DFT results

| crystal | symmetry | case | method | remark | volume [Å³/atom] | observed |
|---|---|---|---|---|---|---|
| tetragonal Na3NiO2 | P42/mnm, No. 136 | moments aligned ferromagnetically | DFT-PBEsol | - | 15.3 | - |
| hexagonal Nb4Au3 | P6/mmm, No. 191 | - | DFT (LDA) | - | 17.1 | - |
| tetragonal Ti2Cu3 | I4/mmm, No. 139 | - | EAM (force field) | - | 14.2 | volume = 13.77 Å³/atom (diffraction) |
| orthorhombic BaCr2O5 | Pmmn, No. 59 | ε_[001] = +4.5%, uniaxial | r2SCAN+rVV10 | - | 14.0 | - |
| gamma′-TiCo3 | - | ε_[111] = +0.8%, uniaxial | EAM (force field) | - | 12.7 | unstrained TiCo3 (Pm-3m): volume = 11.80 Å³/atom (diffraction) |
| cubic NiRu7 | Fm-3m, No. 225 | - | GFN1-xTB (tight binding) | - | 13.9 | - |
| BaPbO2 | P4/mmm | - | DFT-HSE06 | - | 19.4 | - |
| Hg7Cu | Fmmm | - | DFT-r2SCAN | - | 23.0 | - |
| α-NbO2 | I41/a, No. 88 | - | DFT-HSE06 | - | 11.6 | volume = 11.72 Å³/atom (diffraction) |
| cubic PtBr2 | Pa-3, No. 205 | - | DFT-r2SCAN | - | 22.6 | - |
| trigonal InGa5P2Sb4 | P3m1, No. 156 | pressure: 2 GPa | SG4 | - | 25.5 | - |
| orthorhombic Nb3Co4Ge4 | Immm, No. 71 | - | DFT-PBEsol | - | 13.6 | - |
| orthorhombic W2MoReSe8 | Imm2, No. 44 | +2% biaxial strain parallel to (010) | GFN1-xTB (tight binding) | doubtful: it relaxed to a cell whose proportions differ from the given one's by over 8% | 19.7 | - |
| monoclinic AgGa2S3I | Cm, No. 8 | - | DFT-r2SCAN | - | 24.7 | - |
| rhombohedral MgCd2ZnTe4 | R3m, No. 160 | - | MACE-MPA-0 (machine-learned potential) | - | 34.5 | - |
| orthorhombic CoVO4 | Cmmm, No. 65 | - | DFT-r2SCAN | - | 9.1 | - |
| tetragonal NiPtRu6 | P4/nmm, No. 129 | - | SevenNet-0 (machine-learned potential) | - | 13.9 | - |
| tetragonal TiAl2 | I41/amd, No. 141 | - | DFT-r2SCAN | - | 15.7 | TiAl2 (Cmmm): volume = 16.09 Å³/atom (diffraction) |
| tetragonal Ag8Pb | I4/mmm, No. 139 | - | DFT-HSE06 | - | 18.8 | - |
| tetragonal Mg2CdZnSe4 | I-42m, No. 121 | - | PET-OMat-S (machine-learned potential) | - | 26.8 | - |
| tetragonal NbZn2Co | P4/mmm, No. 123 | - | SevenNet-0 (machine-learned potential) | - | 14.5 | - |
| Ca8Ni3Pt | Pm | -1.6% uniaxial strain along [001] | DFT-r2SCAN | - | 29.1 | - |
| Zr5In | Cmmm | - | DFT-PBEsol | - | 21.9 | - |
| AgInSe2 | R-3m | - | DFT-r2SCAN | - | 22.6 | AgInSe2 (I-42d): volume = 27.00 Å³/atom (diffraction) |